columbium, (001) biaxial strain, ε = +0.75% | PBE | mean atomic volume: 18.2 Å³/atom [observed: unstrained Nb (Im-3m): volume = 18.07 Å³/atom (diffraction)]
magnesium monoxide [#136] | PET-OMat-S (machine-learned potential) | mean atomic volume: 12.8 Å³/atom [observed: MgO (Fm-3m): volume = 9.31 Å³/atom (296 K, diffraction)]